PBEsol+DMFT run on TiAu4Ag in No. 12, at the lattice parameters of HfAu4Ag finished: max. long-lived d moment (PM state) = 0.384 μB, instantaneous d-shell moment (maximum over sites) = 1.674 μB, effective mass enhancement = 1.226
LAK run on CaSn2Bi in No. 123 (remark: doubtful) finished: average Fermi velocity = 7.746 10⁵ m/s
HSE06 hybrid DFT run on Föppl-structure LiO, sheared by +3% between the [0001] and [11-20] axes finished: computed Eg = 4.33 eV [experimental value: unstrained LiO (P63/mmc): optical gap 3.0 eV (powder, 295 K, UV/Vis diffuse reflectance)]
r2SCAN meta-GGA run on A15 Ti3Hg finished: formation energy = -0.14 eV atom⁻¹
HSE06 hybrid DFT run on CaC2N2Se2 in No. 15 finished: computed Eg = 4.08 eV
DFT (PBEsol) run on CaCdZn2Te4 in No. 115 (remark: doubtful: the cell is unstable against strain in DFT) finished: c11 = 63.26 GPa, c12 = 19.93 GPa, c13 = 34.59 GPa, c33 = 60.34 GPa, c44 = -10.42 GPa
PET-OMAD-S (machine-learned potential) run on Mg2AgAlTe4 in I-42m finished: atomic volume = 31.6 Å³/atom
PBEsol+DMFT run on TaTiSi in No. 63 finished: max. long-lived d moment (PM state) = 0.190 μB, instantaneous d-shell moment (maximum over sites) = 1.614 μB, effective mass enhancement = 1.119
AM05 run on SrRhGa in No. 129, biaxially strained by -1.5% in the (001) plane finished: atomic volume = 23.2 Å³/atom
r2SCAN meta-GGA run on CaGaGeH in No. 156 finished: computed lowest direct band-gap energy E_dir = 1.351 eV
DFT (PBEsol) run on Sr2Fe2OS2H2 in No. 139 finished: magnetization M = 0.76 μB/atom
DFT (PBEsol) run on ScHf3Ti2 in No. 189 finished: DOS within ~0.2 eV of EF = 0.838 states/eV per atom, Hill shear modulus = 54.34 GPa, Hill-averaged Young's modulus = 138.6 GPa, c11 = 175.5 GPa, c12 = 64.11 GPa, c13 = 64.79 GPa
r2SCAN meta-GGA run on Ca3AgSn2 in P4/mmm finished: mass density = 4.768 g/cc, mean nearest-neighbour (NN) spacing = 3.260 Å, a = 3.625 Å, c-axis lattice parameter = 12.34 Å, average of the 8 shortest interatomic distances from the Ag site = 3.200 Å
HISS run on Sn5PbAs6 in Cm, on the lattice of Sn5GeAs6 finished: computed lowest direct band-gap energy E_dir = 0.529 eV
r²SCAN+D3(BJ) run on CuBC4N4 in No. 215, +2.4% (111) biaxial strain, out-of-plane dimension fixed finished: computed lowest direct band-gap energy E_dir = 3.473 eV
PET-OMat-S (machine-learned potential) run on GeSnSeTe in R-3m (remark: without LO-TO splitting) finished: highest Γ-point phonon frequency = 166 1/cm
r2SCAN meta-GGA run on In2Al2PAs3 in No. 156 finished: mass density = 4.494 g/cc, mean nearest-neighbour (NN) spacing = 2.472 Å, a = 4.119 Å, c-axis lattice parameter = 13.56 Å, average of the 4 shortest interatomic distances from the As site = 2.541 Å
MACE-MPA-0 (machine-learned potential) run on Na2CdSnSe4 in No. 82 finished: c44 = 11.38 GPa, highest Γ-point phonon frequency of the simulation cell = 207.7 1/cm, ν (Hill average) = 0.373, polycrystalline P-wave velocity = 3.063 km s⁻¹, transverse sound velocity vt of the polycrystalline aggregate = 1.380 km s⁻¹, Debye temperature (elastic) = 146.5 K
r²SCAN+D3(BJ)-ATM run on Zn2SnGe2O8 in No. 12 (remark: doubtful: it includes the strain energy of another functional's geometry) finished: mixing energy relative to Zn2Ge3O8 and Zn2Sn3O8 in the C2/m structure = 28.96 meV per atom
MS1 run on Sn6SiO8 in No. 216 finished: onset energy of strong light absorption (abs. coeff. 10/μm) = 2.996 eV, R(589 nm) = 21.25 %, index of refraction at 589 nm = 2.709, imaginary part of the refractive index at 589 nm = 0.070, index of refraction at 193 nm = 1.461, imaginary part of the refractive index at 193 nm = 1.334
DFT (PBEsol) run on La2AsN in No. 123 (remark: without LO-TO splitting) finished: highest Γ-point phonon frequency = 209 1/cm
optB88-vdW run on La4PAsSb2 in No. 10 finished: DOS within ~0.2 eV of EF = 0.115 states/eV per atom
DFT-LDA run on ordered Sn0.25Si0.75 in No. 31, at the lattice parameters of GeSi3 finished: DOS within ~0.2 eV of EF = 0.038 states/eV per atom
HSE06 hybrid DFT run on LaCuO2 in Pmma finished: computed lowest direct band-gap energy E_dir = 2.114 eV, reciprocal of the direction-averaged inverse hole effective mass = 0.991 m₀
DFT-LDA run on BaPt3Ni2 in P6/mmm (remark: without LO-TO splitting) finished: highest Γ-point phonon frequency = 271 1/cm
DD-RSH-CAM run on BaCu2HfS4 in No. 23, +1.2% axial strain in the [100] direction finished: computed lowest direct band-gap energy E_dir = 3.143 eV
HSE06 hybrid DFT run on BaAu2Ga in No. 166, at the lattice parameters of BaCu2Ga finished: computed Eg = 0.00 eV
HSE06+D3 run on AlFBrI in No. 160 finished: computed Eg = 1.81 eV
r2SCAN meta-GGA run on ordered Al2Se1.5S1.5 in No. 1 (remark: doubtful) finished: electron effective mass m* = 0.30 m₀
DFT-LDA run on AgCNS in No. 160 finished: computed Eg = 2.02 eV [experimental value: AgCNS (C2/c): band gap 3.4 eV (powder, nanostructure, diffuse reflectance)]
r2SCAN meta-GGA run on Rb2Li2TeSe in No. 74, +2% axial strain in the [001] direction finished: ε(0) = 8.5
r2SCAN meta-GGA run on MgO, +1.5% axial strain in the [111] direction finished: lowest optical phonon frequency at Γ (imaginary shown as negative) = 395.9 1/cm